According to DFT-r2SCAN, Mo₃P₅ (P6̄m2) has an ε_d of occupied Mo states of -3.56 eV.

According to r2SCAN+U, FePdF₅ (C222₁) has a theoretical minimum direct band gap of 2.20 eV.

According to DFT-r2SCAN, orthorhombic Cr₃C₂ has a bulk modulus B_0 of 233 GPa. In experiments on it, the bulk modulus is 292 GPa (powder, synchrotron XRD in a diamond anvil cell to 44.5 GPa).

At the r2SCAN+rVV10 level, MnNi₂P₂ (Fmmm) shows an E_form of -0.47 eV per atom.

At the DFT-PBEsol level, K₂Co(CO₃)₂ (C2/m) shows a cell volume per atom of 11.8 Å³/atom.

At the optB88-vdW level, BaSrCaBr₆ (P312) shows a net magnetization of 0.00 μ_B/atom.

According to DFT-PBE, YPd₃B₂ (P6/mmm) has a net magnetization of 0.00 μ_B/atom.

According to PBEsol+U, Mg4Mn5(AsO4)6 (P21/c) (remark: without LO-TO splitting) has a highest phonon wavenumber at q = 0 (without LO–TO splitting) of 865 cm^-1.

According to r2SCAN+rVV10, ZnGaSbTe (P1) has a mass density of 5.62 g/cc, an energy relative to competing phases of 41 meV atom⁻¹ and a cohesive energy of 2.83 eV per atom.

According to DFT-r2SCAN, LaMg₂FeNi₈ (R3̄m) has a maximum local magnetic moment of 2.88 Bohr magnetons, a volume magnetization μ_0M of 0.41 T, an absolute spin polarisation at the Fermi level of 64 % and a FM stabilisation energy against the most favourable competing order of 78.5 meV per magnetic atom.

According to DFT-PBE, Pr2Co2Al (C2/c) (remark: 4f levels left out) has a theoretical energy gap of 0.00 eV.

At the DFT-r2SCAN level, Au₃Cd (Pm3̄m) shows a net magnetization of 0.00 μ_B/atom.

According to DFT-HSE06, Na₆Hg₅O₈ (C2/m) has a theoretical minimum direct band gap of 2.64 eV.

At the DFT-HSE06 level, TlTa2O4F3 (I4/mcm) shows a theoretical minimum direct band gap of 4.11 eV.

According to DFT-r2SCAN, K2BeTe2 (Ibam) has a mass density of 3.44 g/cc and a cohesive energy of 2.98 eV per atom.

At the DFT-r2SCAN level, LaIrTe (Pnma) (ISPIN = 1) shows a cell volume per atom of 24.8 Å³/atom.

At the DFT-r2SCAN level, B1 MgTe shows a mass density of 4.79 g/cc, an energy relative to competing phases of 72 meV atom⁻¹ and a cohesive energy of 2.98 eV per atom. Measurements on MgTe (phase not stated) find a cohesive energy of 571 kJ/mol (heats of formation). Measurements on MgTe (wurtzite, P63mc) find a density of 3.86 g/cm³ (calculated density).

At the DFT-HSE06 level, LiAuO₂ (Pmmm) shows a theoretical minimum direct band gap of 2.80 eV.

According to DFT-PBE, CuBeAlS₃ (C222) has a cell volume per atom of 17.3 Å³/atom.

According to DFT-r2SCAN, PaSb₂ (P4/nmm) has an E_form of -0.63 eV per atom.

According to DFT-r2SCAN, anticuprite Cd(CN)₂ has a cell volume per atom of 26.3 Å³/atom.

According to DFT-r2SCAN, NbNi2Be3 (P6/mmm) has an E_form of -0.38 eV per atom.

According to a test of r2SCAN's magnetic order (no splitting calculated), Na₂MnH₂O (P2₁/c) has an average altermagnetic splitting ⟨ΔE⟩ from HSE06 of 0.000 eV.

At the DFT-HSE06 level, AgCuF₅ (P1̄) shows a theoretical minimum direct band gap of 2.13 eV.

At the r2SCAN+U level, RbCo₂F₆ (Imma) shows a mass density of 3.89 g/cc and an energy relative to competing phases of 18 meV atom⁻¹.

According to r2SCAN+rVV10, Ge₉As₂Te₉ (Cm) has a mass density of 6.09 g/cc, an energy relative to competing phases of 47 meV atom⁻¹ and a cohesive energy of 3.28 eV per atom.

At the HSEsol level, CuSiB6 (Aea2) shows a theoretical minimum direct band gap of 2.25 eV and a mass density of 3.73 g/cc.

According to DFT-r2SCAN, CuNi₂O₄ (Fd3̄m) has a mass density of 6.09 g/cc, an energy relative to competing phases of -15 meV atom⁻¹, a cohesive energy of 4.51 eV per atom and a N(E_F) of 0.62 per eV per atom.

According to DFT-r2SCAN, U₃MnSb₅ (P6₃/mcm) has an E_form of -0.59 eV per atom.

At the r2SCAN+U level, PbCoF₆ (R3̄) shows a cell volume per atom of 13.9 Å³/atom.

According to DFT-r2SCAN, CoMn2Fe3O8 (R-3m) has a mass density of 5.24 g/cc, an energy relative to competing phases of 29 meV atom⁻¹ and a cohesive energy of 5.14 eV per atom.

At the DFT-r2SCAN level, SrRu₄O₈ (I4/m) shows a cell volume per atom of 10.8 Å³/atom.